First-principles data

compound; space group; case; functional; remark; result; experimental value
La2IrNi4Sb3; P-4m2; neutral La vacancy, 30-atom cell; HISS; -; mean density of states in a window of roughly ±0.4 eV centred on EF 0.592 states/eV per atom; -
As1 Bi3 S3; #11; Sn replacing As (Sn_As), 1/4 substitution; DFT-LDA; doubtful: it includes the strain energy of another functional's geometry; energy of substitution 1.14 eV; -
AuCu3-type TmIn3; -; -; SCAN+rVV10; -; mean atomic volume 23.7 Å³/atom; volume 23.72 Å³/atom (diffraction)
S1 Se1 Sr6 Te4; #12; -; hybrid DFT (HSE06); -; mean atomic volume 34.7 Å³/atom; -
Al3 As3 In2 P2; #44; (100) surface plane, d_slab = 4.1 Å; DFT (r2SCAN); -; electron affinity 3.54 eV; -
Ag1 Au1 La1 Y3; #139; -; DFT (PBEsol); -; "D_calc 7.555 g/cm^3; average distance from each atom to its closest neighbor 3.149 Å; unit cell dimension a 5.044 Å; c-axis length 24.55 Å; average bond length from Ag to its 8 closest atoms 3.080 Å; average bond length from Au to its 8 closest atoms 3.080 Å"; -
C2 Hf2 N1 Ti1; #156; P replacing C (P_C) (next to 3 Hf and 3 Ti), 1/8 substitution; DFT (r2SCAN); -; "unit cell dimension a 3.241 Å; c-axis length 7.877 Å; mean distance between the dopant and its 6 nearest neighbours 2.399 Å; lattice volume change on a per-atom basis 3.869 %"; -
Mo1 Se1 Te3 W1; #31; -; DFT-LDA; doubtful: it includes the strain energy of another functional's geometry; E_f -0.30 eV/atom; -
Cl3 Cu1 Fr1; #15; -; hybrid DFT (HSE06); -; "computed gap between the highest occupied and lowest unoccupied levels 2.824 eV; max. atomic spin moment ms 0.659 Bohr magnetons"; -
B6 Cl1 K3 O10; #160; neutral missing B atom (V_B) (3-fold site), 60-atom simulation cell; DFT (r2SCAN); -; "total magnetization of the cell 1 Bohr magnetons; max. atomic spin moment ms 0.633 Bohr magnetons"; -
Nb1 S1; #164; Zr replacing Nb (Zr_Nb), 1/18 substitution; DFT (r2SCAN); -; energy of substitution -1.35 eV; -
Al1 Cl5 Y4; #12; -; HISS; -; computed E_gap 0.00 eV; -